{"formula": "Rh4AgLi", "sg": "Pmmm", "case": "+1.2% shear strain between [010] and [001]", "xc": "HSE06 hybrid DFT", "lowest ω_opt(Γ) (< 0 if imaginary) [cm⁻¹]": 74.69}
{"formula": "Zn2SiO4", "sg": "I-42d", "case": "at 6 GPa", "xc": "HSE06 hybrid DFT", "theoretical band gap Eg [eV]": 5.0, "experimental value": "Zn2SiO4 (willemite, R-3) at ambient pressure: band gap = 5.4 eV"}
{"formula": "Be3 Se5 Zn2", "sg": "R3m, no. 160", "case": "on the lattice of Be3Zn2S5", "xc": "HSE06 hybrid DFT", "theoretical smallest direct gap [eV]": 3.983}
{"formula": "Au4AgIn", "sg": "C2/m", "case": "+0.8% uniaxial strain along [001]", "xc": "PET-OMAD-S (machine-learned potential)", "remark": "without LO-TO splitting", "maximum zone-center phonon frequency (no LO-TO splitting) [cm⁻¹]": 154}
{"formula": "Fe1 Ga2 Ni5", "sg": "I4/mmm, no. 139", "xc": "r2SCAN meta-GGA", "remark": "doubtful: the cell and its end members may not have kept one structure", "alloy formation enthalpy from the Pm-3m parent compounds Fe3Ga and Ni3Ga [meV atom⁻¹]": 14.57}
{"formula": "Cd1 Mg1 S2", "sg": "P4/mmm, no. 123", "xc": "SevenNet-l3i5 (machine-learned potential)", "volume [Å^3/atom]": 20}
{"formula": "Mo1 Ta3 W2", "sg": "Cmmm, no. 65", "xc": "HSE06 hybrid DFT", "theoretical band gap Eg [eV]": 0.0}
{"formula": "Cl4 Cs1 H2 K1", "sg": "I422, no. 97", "xc": "HSE06 hybrid DFT", "ΔHf [eV per atom]": -1.3}
{"formula": "P1 Rh1 Se1", "sg": "P213, no. 198", "xc": "r2SCAN meta-GGA", "theoretical smallest direct gap [eV]": 1.685}
{"formula": "Ba2ScAuO6", "sg": "Fm-3m", "xc": "DFT (PBEsol)", "remark": "without LO-TO splitting", "maximum zone-center phonon frequency (no LO-TO splitting) [cm⁻¹]": 718}
{"formula": "As4 Cd2 Ge1 Si1", "sg": "I-4, no. 82", "xc": "SG4", "lowest ω_opt(Γ) (< 0 if imaginary) [cm⁻¹]": 38.89}
{"formula": "Ag2 Cl6 Pb1 Sr1", "sg": "R-3, no. 148", "xc": "HSE06 hybrid DFT", "remark": "without LO-TO splitting", "maximum zone-center phonon frequency (no LO-TO splitting) [cm⁻¹]": 224}
{"formula": "MgZnNa2F6", "sg": "Fm-3m", "xc": "PET-MAD-S 1.6 (machine-learned potential)", "volume [Å^3/atom]": 12}
{"formula": "Mn1 O4 W1", "sg": "Cmmm, no. 65", "xc": "HSE06 hybrid DFT", "ΔHf [eV per atom]": -2.0, "experimental value": "Mn1 O4 W1 (monoclinic, P2/c): formation enthalpy = -1305 kJ/mol, or -2.254 eV/atom (298 K)"}
{"formula": "C2 Ti3", "sg": "R-3m, no. 166", "xc": "DFT (PBEsol)", "ρ0λ along c [10⁻¹⁶ Ω m²]": 26.60}
{"formula": "Al4 Ir1 Ni2 Pt1", "sg": "Pmm2, no. 25", "xc": "DFT (PBEsol)", "theoretical band gap Eg [eV]": 0.0}
{"formula": "orthorhombic ZnGeN2", "case": "+2.25% biaxial strain in the (001) plane", "xc": "r2SCAN meta-GGA", "strain energy per atom [meV atom⁻¹]": 14.05, "direction-averaged in-plane stress σip (positive for tension) [GPa]": 8.480}
{"formula": "LiAgIn2SeS3", "sg": "P1", "xc": "MACE-MPA-0+D3(BJ) (machine-learned potential)", "Hill-averaged shear modulus GH [GPa]": 14.15, "Young's modulus E in the Hill approximation [GPa]": 38.55, "maximum zone-centre vibrational frequency of the computational cell [cm⁻¹]": 391.7, "alloy formation enthalpy from the I-4 parent compounds LiAgIn2S4 and LiAgIn2Se4 [meV atom⁻¹]": 2.094, "νH": 0.362, "longitudinal wave velocity of the polycrystalline aggregate [km s⁻¹]": 3.815}
{"formula": "Ag2 Si1 Te4 Zn1", "sg": "I-42m, no. 121", "xc": "r2SCAN meta-GGA", "lowest ω_opt(Γ) (< 0 if imaginary) [cm⁻¹]": 36.37}
{"formula": "As3 B5 P1 Sb1", "sg": "R3m, no. 160", "xc": "r2SCAN+D3(BJ)-ATM", "hole eff. mass (directional harmonic avg.) [m₀]": 0.277}
{"formula": "Ag1 Au1 Zr1", "sg": "I4mm, no. 107", "xc": "r2SCAN meta-GGA", "ΔHf [eV per atom]": -0.4}
{"formula": "Pd4 Ti1", "sg": "I4/m, no. 87", "case": "on the lattice of CrPd4", "xc": "AM05", "N(E) within ~0.2 eV of EF [states/eV per atom]": 1.030}
{"formula": "Cd2SnO4", "sg": "Pbam", "case": "+2.4% shear strain between [001] and [010]", "xc": "HSE06 hybrid DFT", "lowest ω_opt(Γ) (< 0 if imaginary) [cm⁻¹]": 76.54}
{"formula": "Au1 La3 S6", "sg": "P-1, no. 2", "xc": "r2SCAN+SOC", "volume [Å^3/atom]": 26}
{"formula": "cubic SrF2", "xc": "HSE06 hybrid DFT", "theoretical band gap Eg [eV]": 9.0}
{"formula": "Pb1 S2 Sn1", "sg": "R-3m, no. 166", "xc": "r2SCAN meta-GGA", "ΔHf [eV per atom]": -0.5}
{"formula": "Cu2 S3 Si1", "sg": "Cmc21, no. 36", "xc": "HSE06 hybrid DFT", "theoretical band gap Eg [eV]": 2.3, "experimental value": "Cu2 S3 Si1 (Cc): band gap = 2.56 eV (powder)"}
{"formula": "C3 Ge1 Mo1 Ti1", "sg": "P3m1, no. 156", "case": "on the lattice of TiMoSiC3", "xc": "r2SCAN meta-GGA", "lowest ω_opt(Γ) (< 0 if imaginary) [cm⁻¹]": 62.41}
{"formula": "Bi1 F6 Fr1", "sg": "R-3, no. 148", "xc": "PET-MAD-S 1.6 (machine-learned potential)", "ΔHf [eV per atom]": -2.4}
{"formula": "Ag2 Au1", "sg": "Immm, no. 71", "xc": "rMS-RPBEl", "N(E) within ~0.2 eV of EF [states/eV per atom]": 0.267, "⟨vF⟩ [10⁵ m/s]": 11.45}
{"formula": "In1 Ir1 Li1 Ta1", "sg": "F-43m, no. 216", "xc": "r2SCAN meta-GGA", "directionally averaged lattice thermal conductivity κL at 300 K [W/(m·K)]": 13.56, "directionally averaged lattice thermal conductivity at 300 K without isotope scattering [W/(m·K)]": 13.64}
{"formula": "Mg2CdZn2S5", "sg": "I-4m2", "case": "-1.5% biaxial strain in the (001) plane", "xc": "DFT (PBEsol)", "remark": "without LO-TO splitting", "maximum zone-center phonon frequency (no LO-TO splitting) [cm⁻¹]": 419}